How well do first-principles methods describe LuOCl (R-3m)?

### Formation energy
| source | value | notes |
|---|---|---|
| HSE06+D3 | -3.319 eV/atom | calculated |
| DFT-PBE | -3.05 eV/atom | calculated |
| rev-vdW-DF2 | -3.234 eV/atom | calculated |
| r2SCAN+D4 | -3.443 eV/atom | calculated |
| optB86b-vdW | -3.263 eV/atom | calculated |
| DFT-r2SCAN | -3.387 eV/atom | calculated |
| DFT-HSE06 | -3.216 eV/atom | calculated |
| r2SCAN+rVV10 | -3.455 eV/atom | calculated |
| experiment | -981 kJ/mol, or -3.39 eV/atom | formation enthalpy, powder, 298 K, oxide melt drop solution calorimetry |
| experiment | -976.9 kJ/mol, or -3.375 eV/atom | formation enthalpy, powder, average of published experimental values |
| experiment | -987.3 kJ/mol, or -3.411 eV/atom | formation enthalpy, solution calorimetry in 1.000 N HCl |